Calculated properties

At the PBE level, BiHfBaNaO$_{6}$ (space group F$\bar{4}$3m) shows a ΔH$_{f}$ of -2.20 eV/atom.
According to PBEsol, Ta$_{5}$Ge$_{3}$ (space group I4/mcm) has a density of states within about 0.4 eV of the Fermi energy of 0.380 states/eV per atom.
According to PBEsol+D3(BJ), MgB2F8 (space group P-3m1) (remark: doubtful) has a direction-averaged hole mass m$_{h}$ (harmonic mean) of 7.468 mₑ.
According to r²SCAN, MgCu2 (space group Fd-3m) has a cell volume per atom of 14.0 Å^3/atom. Experimentally, it has a volume of 14.42 Å³/atom (diffraction).
According to PET-OMAD-S+D3(BJ) (machine-learned potential), ZnHgSTe (space group P3m1) has a bulk modulus K of 52 GPa.
According to LDA, TiHfSiGeO$_{8}$ (space group I$\bar{4}$m2) has a direction-averaged hole mass m$_{h}$ (harmonic mean) of 2.165 mₑ.
At the r²SCAN level, Ga$_{2}$S$_{2}$Te (space group I4/mmm) shows a cell volume per atom of 19.8 Å^3/atom.
At the PBE+D3(BJ) level, HgClI (space group P-4m2) shows a lattice parameter along the a axis of 4.343 angstrom, a cell parameter along the c axis of 10.78 angstrom, a density ρ of 5.928 g/cm3 and an average nearest-neighbor distance of 2.686 angstrom.
At the SevenNet-0 (machine-learned potential) level, ZnPbO$_{2}$ (space group R$\bar{3}$m) (remark: doubtful: it includes the strain energy of another functional's geometry) shows a ΔH$_{f}$ of -1.07 eV/atom.
At the GLLB-SC level, Zn$_{5}$CdS$_{6}$ (space group P3m1) (biaxially strained by +3% in the (0001) plane) shows an electron effective mass of 0.19 mₑ.
According to PBE, zinc-blende tungsten mononitride (remark: doubtful: it includes the strain energy of another functional's geometry) has a relative energy vs. the wurtzite polymorph of 280.9 meV per atom.
According to B3LYP+D3(BJ), Mg2TiGeO6 (space group R3) (on the lattice of Mg2SnGeO6) has a calculated lowest direct band-gap energy E$_{dir}$ of 4.935 eV.
At the r²SCAN level, Zr$_{2}$Hf$_{2}$S$_{7}$Se (space group Cm) shows a ΔH$_{f}$ of -1.78 eV/atom.
According to revPBE, GaBNSb (space group Pmm2) (under 6 GPa pressure) (remark: doubtful) has a mean Fermi velocity ⟨v$_{F}$⟩ of 7.950 10⁵ m/s.
At the rVV10 level, Nb$_{3}$HfCN$_{3}$ (space group Amm2) shows a density of states within about 0.2 eV of the Fermi energy of 0.311 states/eV per atom.
According to BLYP, InGaN2 (space group P3m1) has a cell volume per atom of 14.7 Å^3/atom.